[vdW-DF-cx] Ba₅(BO₃)₃F in Pnma: volume = 15.8 Å³/atom [experimental value: volume 16.12 Å³/atom (293 K, diffraction)]
[optB86b-vdW] L21 Ru₂TiSn: volume = 15.3 Å³/atom